Crystal & Symmetry & Case & Method & Remark & Result & experimental value \\
\hline
TiTaCo6 & No. 123 & ε_biax = +4.5% in the (100) plane & TPSS & - & DOS within ~0.2 eV of E_F 0.919 states/eV per atom; spin polarisation in the vicinity of the Fermi level -83.12 %; largest atomic spin magnetic moment 1.260 Bohr magnetons & - \\
B-Ta2O5 & C2/c & +0.75% biaxial strain in the (010) plane & r2SCAN & - & V/N 12.1 Å³ per atom & unstrained Ta2O5 (Pmmm): volume = 12.73 Å³/atom (diffraction) \\
Hf4ZrW3C8 & No. 8 & - & SevenNet-0 (machine-learned potential) & - & Voigt–Reuss–Hill shear modulus 98.25 GPa; Hill-averaged Young's modulus 262.9 GPa; Hill-averaged Poisson ratio 0.338; longitudinal sound velocity v_l (polycrystalline) 5.595 km s⁻¹; transverse wave speed c_T in a polycrystalline solid 2.770 km s⁻¹; Θ_D (elastic) 406.9 K & - \\
Ag2Pb & No. 191 & - & PW91 & doubtful & DOS within ~0.2 eV of E_F 0.348 states/eV per atom; avg. Fermi velocity v_F 8.262 10⁵ m/s & - \\